1. CuZr (Cm), biaxially strained by +2% in the (100) plane, cell otherwise fixed: PBE calculated band gap Eg 0.0 eV
2. Co3Ni4Sn4 (P3m1): PBEsol calculated band gap Eg 0.0 eV
3. PbZnSSe (P3m1), +3% strain applied along the [0001] axis: GW (G₀W₀@PBEsol) calculated band gap Eg 1.0 eV
4. Ge7Sn (P3m1): LDA+SOC calculated band gap Eg 0.0 eV; vs expt.: Ge7Sn (alloy, Fd-3m): band gap 0.46 eV (film, 295 K, photoluminescence peak)
5. SiGe (R3m), (0001) in-plane biaxial strain of +0.8%: PBE0 calculated band gap Eg 1.6 eV; vs expt.: Si0.5Ge0.5 (alloy, amorphous): optical gap 1.45 eV (film, hydrogenated a-Si,Ge:H, about 50 at.% Ge, glow discharge, Tauc plot)
6. InAlAsSb (Pmm2): LAK calculated band gap Eg 0.9 eV
7. BaAg2ZrTe4 (Cmm2), under 4 GPa: PBE calculated band gap Eg 0.7 eV
8. GaAlO3 (R32): HSE06@PBE calculated band gap Eg 5.8 eV; vs expt.: GaAlO3 (alloy, R-3c): band gap 6.45 eV (film, XPS energy-loss onset)
9. Cd4SiS6 (Cc), under +3.6% shear between [010] and [100]: HSE06+D3(BJ) calculated band gap Eg 2.6 eV; vs expt.: unstrained Cd4SiS6 (monoclinic, Cc): band gap 2.75 eV
10. Sb2Te3, freestanding sheet: PW91 calculated band gap Eg 0.8 eV
11. AgCuAu2Sn2 (Immm), +2% biaxial strain in the (010) plane: PBE calculated band gap Eg 0.0 eV
12. CdZnO2 (P3m1): HSE06 calculated band gap Eg 1.5 eV